Computed values

Task: estimate the r2SCAN result for a (10-10)-oriented surface of trigonal Ni2 Si6 Ti1 [P-3m1] (6.4 Å thick).
Answer: specific surface energy 1.59 J/m^2

Task: estimate the MACE-MPA-0 (machine-learned potential) result for tetragonal Cr1 Hf1 Ir1 Ti1 [I4/mmm].
Answer: GH 59.63 GPa, Young's modulus (Voigt–Reuss–Hill average) 159.1 GPa, highest zone-center phonon frequency of the computed cell 252.1 cm-1, energy of mixing ΔE_mix (reference states: Hf2CrIr and Ti2CrIr, both in space group P4/mmm) 46.87 meV atom⁻¹, Hill-averaged Poisson ratio 0.334 and longitudinal sound velocity vl (polycrystalline) 4.390 km/s

Q: What does PBEsol give for a (110)-oriented surface of tetragonal C2 Hf3 N3 Zr2 [I4mm] (9.1 Å thick)?
A: The density of states within about 0.2 eV of the Fermi energy is 0.206 states/eV per atom.

Task: estimate the HSE06 result for the (010) surface of Ag3Zn3Ga2 [C2/m] (8.5 Å film) (remark: doubtful: it includes the strain energy of another functional's geometry).
Answer: specific surface energy 0.80 J/m^2

Experiment gives undoped Au1 I4 O12 Rb1 (C2) a band gap of 2.5 eV.
Q: What does HSE06 give for a Mo dopant on an I site (Mo(I)) (site 1 of 2) in monoclinic Au1 I4 O12 Rb1 [C2] (1 of 8 replaced)?
A: The calculated largest gap near EF is 1.926 eV, the calculated highest occupied to lowest unoccupied eigenvalue gap is 1.510 eV, the net spin magnetisation per cell is 1 Bohr magnetons and the maximum spin magnetic moment on a single atom is 0.486 Bohr magnetons.

Task: estimate the HSE06 result for a Te dopant on a Cl site (Te(Cl)) in triclinic Cl1 Lu1 O4 W1 [P-1] (1 of 4 replaced) (remark: doubtful).
Answer: calculated largest gap near EF 1.757 eV

Task: estimate the rev-vdW-DF2 result for a Mg dopant on a Ca site (Mg(Ca)) in rhombohedral Ca1 S2 Sc1 [R-3m] (1 of 7 replaced) (remark: doubtful: it includes the strain energy of another functional's geometry).
Answer: substitution energy E_sub 1.96 eV

Task: estimate the HSE06+D3 result for monoclinic S3 Sn2 Te1 [C2/m].
Answer: unit-cell edge length a 12.78 Å, lattice parameter b 7.509 Å, lattice parameter c 9.097 Å, mass density 4.904 g/cm^3, average nearest-neighbor distance 2.619 Å and β (conventional cell) 134.3 deg